How well do first-principles methods describe NdAu2Si2 (I4/mmm)?

### Volume
| source | value | notes |
|---|---|---|
| expt. | 18.63 Å³/atom | diffraction |
| DFT (r2SCAN) | 19.01 Å³/atom | calculated |